GaAl2As3 [#156]; GFN1-xTB (tight binding); V/N 22 Å³/atom
W4S5Se3 [#8], +1% uniaxial strain along [001]; PBE+D3(BJ); V/N 18 Å³/atom
SnWO5 [#25], at 8 GPa; SevenNet-l3i5 (machine-learned potential); V/N 14 Å³/atom
Cs6PAs [#187]; GGA-PBE; V/N 50 Å³/atom
NbMoCN [R3m], -2% biaxial strain in the (0001) plane; WC; V/N 10 Å³/atom
cubic CsPbBr3 [Pm-3m]; CHGNet 0.3.0 (machine-learned potential); V/N 44 Å³/atom [measured: volume 40.45 Å³/atom (diffraction)]
Cd8S3Te5 [P3m1]; Stillinger-Weber (force field); V/N 30 Å³/atom
SnCdSi2O6 [C2/c]; r²SCAN; V/N 13 Å³/atom